Formula  Symmetry  Case  experimental value  Method  Remark  Result
niobium dicarbide  P6<sub>3</sub>/mmc  -  -  DFT-PBEsol  -  formation energy 0.68 eV/atom
AuNb<sub>8</sub>  I4/mmm  (100)-oriented surface, 4.8 Å thick  -  DFT-HSE06  -  work function 3.58 eV
beta-Ga2O3  C2/m  Fe substituting for Ga (6-fold site), 1 in 16  undoped Ga2O3 (beta, monoclinic, C2/m): band gap 4.6 eV (powder, 300 K, diffuse reflectance)  DFT-HSE06  -  theoretical widest gap near the Fermi level 4.099 eV; theoretical gap between filled and empty levels 4.099 eV; net spin moment of the cell 5 μB; largest spin moment on one atom 4.165 μB
AuSrP  P2<sub>1</sub>3  (001)-oriented surface, 9.8 Å thick  -  r²SCAN+SOC  -  ionization potential 3.82 eV
matlockite-type PbFI  -  sheet, 1L nanosheet  -  HSEsol  -  theoretical smallest direct gap 3.511 eV
AlGaTi<sub>4</sub>N<sub>2</sub>  P-6m2  (11-20)-oriented surface, 7.4 Å thick  -  BEEF-vdW  doubtful: it includes the strain energy of another functional's geometry  surface energy 2.23 J/m2
InPt<sub>7</sub>  Fm-3m  -  -  r²SCAN+SOC  -  density of states within about 0.4 eV of the Fermi level 0.989 states/eV per atom
GaNiV<sub>4</sub>  Cmmm  (010)-oriented surface, 18.6 Å thick  -  HSE12  -  theoretical band gap 0.00 eV
HfNi2Si2  P4/nmm  Zr substituting for Hf, 1 in 8  -  DFT-r2SCAN  -  lattice constant a 3.702 Å; lattice constant c 9.718 Å; mean distance from the doped site to its 16 nearest neighbours 2.954 Å; change in volume per atom 0.191 %
PdRb<sub>2</sub>Se<sub>2</sub>  Immm  neutral rubidium vacancy, 35-site supercell, all Δμ = 0 relative to the elemental phases  -  rev-vdW-DF2  doubtful: it includes the strain energy of another functional's geometry  formation energy 2.46 eV
AuSr<sub>8</sub>As<sub>5</sub>  I-4  neutral gold-on-arsenic antisite defect (site 1 of 2), 28-atom host supercell  -  DFT-PBEsol  doubtful: the moment doesn't fit the electron count, so bands are partly filled on this k-mesh  net spin moment of the cell 0.789 μB; largest spin moment on one atom 0.051 μB
Sc<sub>4</sub>CS<sub>3</sub>  I4/mmm  (100)-oriented surface, 7.6 Å thick  -  DFT-PBEsol  -  density of states within about 0.2 eV of the Fermi level 0.367 states/eV per atom